Calculated properties

| Formula | Symmetry | System | Theory | Remark | Result | experimental value |
|---|---|---|---|---|---|---|
| TaNbWAl | P4/mmm | 2 + 2 superlattice | PET-MAD-S 1.6 (machine-learned potential) | - | ΔEf -0.14 eV atom⁻¹ | - |
| Ti2Si | No. 129 | - | LDA | - | density of states N(E) averaged over approximately EF ± 0.4 eV 0.844 states/eV per atom | - |
| Cs2CaMgSb2 | No. 115 | - | PBEsol | - | reciprocal of the direction-averaged inverse hole effective mass 0.811 mₑ; polycrystalline shear modulus in the Voigt-Reuss-Hill approximation 10.71 GPa; E_Hill 27.13 GPa; C11 40.60 GPa; C12 9.32 GPa; C13 12.12 GPa | - |
| Yb2PdPtSb2 | P-4m2 | 1 + 1 superlattice | r²SCAN | - | ΔEf -1.07 eV atom⁻¹ | - |
| AgCu2I2Br2 | No. 35 | superlattice, 1/1 stacking | rSCAN | doubtful: the average over energy may be far from the value at the Fermi level itself, and can even change the other way | density of states N(E) averaged over approximately EF ± 0.4 eV 0.804 states/eV per atom | - |
| ZnCdSe2 | No. 160 | superlattice, 1/1 stacking | PET-MAD-S 1.6 (machine-learned potential) | - | bulk modulus B 53 GPa | - |
| MoAs2 | No. 36 | - | r2SCAN+D3(BJ) | - | calculated band gap 0.00 eV | MoAs2 (C2/m): band gap 0 eV (a metal, no gap) |
| SrRhNiBiSb | No. 28 | superlattice, 2/2 stacking | r²SCAN | - | calculated density 8.649 g/cm³; mean NN distance 2.753 Å; length of lattice vector a 6.412 Å; unit-cell edge length b 10.39 Å; c 6.688 Å; average distance from Sb to its 4 nearest neighbors 2.582 Å | - |
| TaNb2Mo3 | No. 65 | - | PET-OMat-S (machine-learned potential) | - | average volume per atom 16.9 Å3/atom | - |
| huebnerite MnWO4 | - | - | HISS | not the ground state | reciprocal of the direction-averaged inverse hole effective mass 1.025 mₑ; largest single-site spin moment (m_max) 4.427 μ_B | ordered moment 4.5 μB (wolframite, monoclinic P2/c, for Mn, 9 K, neutron diffraction) |
| CrMoGe2O4 | No. 166 | superlattice, 1/1 stacking | PBEsol | - | largest single-site spin moment (m_max) 2.718 μ_B | - |
| Sr2Au | No. 225 | - | PET-OMat-S (machine-learned potential) | - | bulk modulus B 25 GPa | - |
| LaNiCu2 | No. 160 | - | r²SCAN | - | density of states N(E) averaged over approximately EF ± 0.4 eV 0.561 states/eV per atom | - |
| HfTiPd2Ni2Al2 | No. 115 | superlattice, 1/1 stacking | r²SCAN | - | density of states N(E) averaged over approximately EF ± 0.4 eV 0.629 states/eV per atom | - |
| ZrCuSi | Pnma | - | r²SCAN | - | length of lattice vector a 6.509 Å; unit-cell edge length b 3.921 Å; c 7.259 Å; calculated density 6.556 g/cm³; mean NN distance 2.499 Å; average distance from Zr to its 16 nearest neighbors 3.027 Å | - |
| Cr2TiTe2Se2 | No. 8 | superlattice, 1/1 stacking | vdW-DF2 | doubtful: it includes the strain energy of another functional's geometry | ΔEf -0.44 eV atom⁻¹ | - |
| NiPtCu6 | I4mm | 1 + 1 superlattice | r²SCAN | - | reflectance (589 nm) 65.62 %; real part of the complex refractive index at 589 nm 2.196; k at 589 nm 3.916; real part of the complex refractive index at 193 nm 1.214; k at 193 nm 1.827 | - |
| Cu2Al | No. 62 | - | PET-OMAD-S (machine-learned potential) | - | average volume per atom 12.3 Å3/atom | - |
| CoNi3Al2 | No. 8 | - | PBEsol | - | average volume per atom 11.3 Å3/atom | - |
| In2BrCl | No. 59 | superlattice, 4/4 stacking | PBEsol | - | average volume per atom 32.6 Å3/atom | - |
| CrMoAs4 | No. 164 | superlattice, 2/2 stacking | MACE-MPA-0 (machine-learned potential) | doubtful: it relaxed to a cell whose proportions differ from the given one's by over 8% | bulk modulus B 94 GPa | - |
| RbCs2Cu3P2 | No. 166 | - | PBEsol | - | C33 48.97 GPa; C44 7.71 GPa; Γ-point frequency of the computational cell's topmost phonon branch 361.2 cm⁻¹; isotropic Poisson ratio (VRH) 0.382; longitudinal sound speed in the polycrystalline material 2.650 km/s; aggregate shear-wave velocity VS 1.160 km/s | - |
| MnNiSeS | No. 25 | superlattice, 1/1 stacking | r²SCAN | - | density of states N(E) averaged over approximately EF ± 0.4 eV 0.605 states/eV per atom | - |
| inverse Heusler Fe2CoGe | - | - | WC | - | net magnetic moment μ 1.26 μB/atom | saturation moment per atom 1.25 μB (polycrystal, 5 K, SQUID magnetometry at 5 T) |
| HfLi2AgAuHg | No. 6 | superlattice, 1/1 stacking | PET-MAD-S 1.6 (machine-learned potential) | - | average volume per atom 17.9 Å3/atom | - |
| U2CuNiP4 | No. 115 | superlattice, 1/1 stacking | AM05 | - | density of states N(E) averaged over approximately EF ± 0.4 eV 1.335 states/eV per atom; spin polarization ratio near the Fermi energy 61.32 %; largest single-site spin moment (m_max) 1.464 μ_B | - |
| YLuNb2O8 | C2 | 1 + 1 superlattice | r²SCAN | doubtful | electron effective mass 1.69 mₑ | - |
| K2RuI6 | No. 225 | - | r2SCAN-L | - | largest single-site spin moment (m_max) 1.282 μ_B | - |
| Mg2Y3Al | No. 164 | - | r²SCAN | - | ΔEf -0.26 eV atom⁻¹ | - |
| Hf2TaNbSi2 | No. 28 | superlattice, 2/2 stacking | HSE06 | - | density of states N(E) averaged over approximately EF ± 0.4 eV 0.419 states/eV per atom | - |
| Fe3AlSi2 | No. 123 | - | HSE12 | - | calculated band gap 0.00 eV | - |
| Rb2Al2AsP | No. 10 | superlattice, 1/1 stacking | HSE06 | - | average volume per atom 27.1 Å3/atom | - |